Computed values

When CaZnGe2O6 (R-3) is calculated with DSH, the theoretical E_gap is 7.01 eV. When ZnGa2SeTe3 (C2) is calculated with HSE06 hybrid DFT, the crystallographic density Dx is 5.408 g/cm^3, the mean NN distance is 2.545 Å, the a-axis lattice constant is 8.478 Å, the b-axis lattice constant is 11.60 Å, the unit-cell parameter c is 8.323 Å and the ∠(a, c) of the conventional cell is 90.31 degrees. When Ba3La6CoCu2 (P-31m) is calculated with DFT (PBEsol), the DOS near EF (about ±0.4 eV) is 1.528 states/eV per atom. When PtVMoTe6 (Cm) is calculated with rev-vdW-DF2, the formation energy per atom is -0.30 eV per atom. We ran r2SCAN+rVV10 on cubic perovskite RbCdF3 and found that its average volume per atom is 17.1 Å³ per atom. We ran MS-B86bl on Sc4SbTe3 (Fmmm) and found that its DOS near EF (about ±0.4 eV) is 0.608 states/eV per atom. We ran GW (G₀W₀@PBEsol) on C11b Cr2Al (under 6 GPa) and found that its DOS near EF (about ±0.2 eV) is 0.825 states/eV per atom and its average electron speed at the Fermi level is 2.749 10⁵ m/s. We ran PET-OMAD-S (machine-learned potential) on Rb2CdSnTe4 (I-42m) and found that its wavenumber of the lowest-lying optical phonon at the Brillouin zone centre (negative if imaginary) is 34.93 1/cm. When a sheet of SnInBiTe4 (uniaxial ε = +3% along the shortest lattice translation) is calculated with r2SCAN+D3(BJ) (remark: doubtful), the EA is 4.39 eV. When Ti2Ru4Ni2B (I4/mmm) is calculated with DFT (PBEsol), the formation energy per atom is -0.41 eV per atom. We ran HSE06 hybrid DFT on Rb2CaMgSb2 (P-4m2) (ε = +1% along [001], all other strain components zero) and found that its theoretical minimum direct band gap is 1.774 eV, its energy difference ΔE with respect to the unstrained lattice is 0.318 meV/atom and its uniaxial stress σ (positive in tension) is 0.286 GPa. When Nb3Ru (Cmcm) is calculated with OFR2, the DOS near EF (about ±0.2 eV) is 0.610 states/eV per atom. When In2B2PSb3 (R3m) is calculated with r2SCAN meta-GGA, the crystallographic density Dx is 5.713 g/cm^3, the mean NN distance is 2.354 Å, the a-axis lattice constant is 3.503 Å, the unit-cell parameter c is 106.3 Å and the average nearest-neighbor distance at the 4-coordinate B site is 2.186 Å. We ran PET-MAD-S 1.6 (machine-learned potential) on PbSn4Se5 (R-3m) and found that its average volume per atom is 27.9 Å³ per atom. We ran DFT (PBEsol) on Mo4N3 (I4/mmm) (using the Ti4N3 cell parameters) and found that its theoretical E_gap is 0.00 eV. When SrNb2O6 (P-31m) (biaxial ε∥ = -1.6%, (0001) plane) is calculated with HSE06+BSE, the binding energy E_bind of the lowest momentum-direct exciton is 0.969 eV, the energy of the first bright exciton is 4.502 eV and the RI at 589 nm (incl. excitons) is 2.192. When V4Mo3Cu (P4/mmm) is calculated with PET-OMat-S (machine-learned potential), the shear modulus (VRH average) is 51.06 GPa, the E_VRH is 140.8 GPa, the elastic stiffness constant C11 is 311.3 GPa, the elastic stiffness constant C12 is 147.6 GPa, the elastic stiffness constant C13 is 136.0 GPa and the elastic stiffness constant C33 is 285.0 GPa. When CeCo3B2 (P6/mmm) (biaxial ε∥ = +1%, (0001) plane) is calculated with r2SCAN meta-GGA, the average volume per atom is 10.9 Å³ per atom. Experiment gives unstrained CeCo3B2 (P6/mmm) a volume of 11.23 Å³/atom (diffraction). When CuPd3Au2Sn8 (Pm) is calculated with PET-OMat-S (machine-learned potential), the bulk modulus K is 76 GPa. We ran DFT (PBEsol) on KRbCd2Ir2Cl12 (C2) (+1% strain applied along the [100] axis) (remark: doubtful) and found that its hole effective mass (harmonic mean over directions) is 2.816 m₀. We ran mBJ on Sr2ZnAsPO8 (R3m) and found that its conduction-band effective mass is 0.51 m₀. When C6H3I3 (P212121) (under 1.5 GPa) is calculated with HSE06+D3, the a-axis lattice constant is 4.197 Å, the b-axis lattice constant is 13.84 Å, the unit-cell parameter c is 14.15 Å, the crystallographic density Dx is 3.685 g/cm^3, the mean NN distance is 1.407 Å and the d_min(C–first shell) is 1.081 Å. Measurements on C6H3I3 (P212121) find a = 4.329, b = 14.224, c = 14.515 Å (161 K, diffraction, on the paper's own axes). We ran mBEEF on Ca2HgO3 (P-3m1) and found that its average volume per atom is 14.4 Å³ per atom. We ran SevenNet-0 (machine-learned potential) on TiNiCuAl (P-3m1) and found that its shear modulus (VRH average) is 33.70 GPa, its E_VRH is 94.07 GPa, its elastic stiffness constant C11 is 214.0 GPa, its elastic stiffness constant C12 is 129.6 GPa, its elastic stiffness constant C13 is 113.0 GPa and its elastic stiffness constant C33 is 216.1 GPa.